{"formula": "tetragonal In2AgSbTe2", "sg": "I-4m2", "xc": "HSE06", "theoretical direct band gap [eV]": 0.45, "theoretical fundamental gap including spin–orbit effects [eV]": 0.22}
{"formula": "Ba2V3O9", "sg": "P21", "xc": "r²SCAN+U", "G-modulus [GPa]": 31, "E [GPa]": 77}
{"formula": "cubic Sc2CaO4", "sg": "Fd-3m", "case": "ISPIN = 1", "xc": "r²SCAN+U+rVV10", "formation energy [eV atom⁻¹]": -3.75}
{"formula": "orthorhombic OsNiO4(010) slab", "sg": "Cmmm", "xc": "RPBE", "ΔE_ads(OH) at the RPBE level [eV]": 1.41, "ΔE_ads(OOH) at the RPBE level [eV]": 4.20, "DFT-RPBE adsorption energy of OH relative to that of OOH [eV]": -2.796}
{"formula": "Ba2CaTeO6", "sg": "Fm-3m", "xc": "an estimate of Ce³⁺'s light (r²SCAN+U ΔSCF and a learned potential's force constants, scaled to measurement)", "estimated photon energy of 5d → 4f emission from trivalent cerium [eV]": 3.09}
{"formula": "AlSiSe3", "sg": "P-31m", "xc": "r²SCAN", "bulk modulus B_0 [GPa]": 27}
{"formula": "tetragonal Cd4Zr3", "sg": "I4/mmm", "xc": "r²SCAN", "formation energy [eV atom⁻¹]": -0.14}
{"formula": "Pt", "sg": "Fm-3m", "xc": "r²SCAN", "G-modulus [GPa]": 50, "E [GPa]": 142, "expt.": "shear modulus = 61 GPa (fcc, commercial purity), Young's modulus = 165 GPa (fcc, 298 K, annealed)"}
{"formula": "orthorhombic InMgCuTe3", "sg": "C2221", "xc": "HSE06", "theoretical band-gap energy [eV]": 1.49}
{"formula": "MgSn3Br8", "sg": "R-3m", "xc": "r²SCAN+rVV10", "magnetization M [μ_B/atom]": 0.00}
{"formula": "beta-WB(130) slab", "sg": "Cmcm", "xc": "r²SCAN", "surface energy γ [J/m2]": 2.55}
{"formula": "cubic Sc3YO6", "sg": "Ia-3", "xc": "PBEsol", "G-modulus [GPa]": 77, "E [GPa]": 200}
{"formula": "zircon VScO4", "case": "calcium substituting for scandium", "xc": "r²SCAN, against HSE06's band edges", "position of the defect's donor level below E_CBM [eV]": 3.51, "energy of the defect's acceptor level (E_VBM = 0) [eV]": 0.65, "depth of the defect's deepest level from the nearer band edge [eV]": 0.65, "defect-related photoluminescence (PL) peak energy [eV]": 2.63, "classical capture barrier height in the configuration coordinate diagram [eV]": 1.67}
{"formula": "rhombohedral TiAlN2", "sg": "R-3m", "case": "neutral aluminum vacancy defect", "xc": "r²SCAN", "total magnetic moment difference (cell with one vacancy minus perfect cell) [μB]": 0.00}
{"formula": "triclinic Zr8Bi15LuO40", "sg": "P1", "xc": "r²SCANh", "magnetization M [μ_B/atom]": 0.00}
{"formula": "tetragonal Bi2CaS2F4", "sg": "I4/mmm", "xc": "r²SCAN+U, scaled to measurement", "Mn²⁺ emission energy (r2SCAN+U) [eV]": 2.32}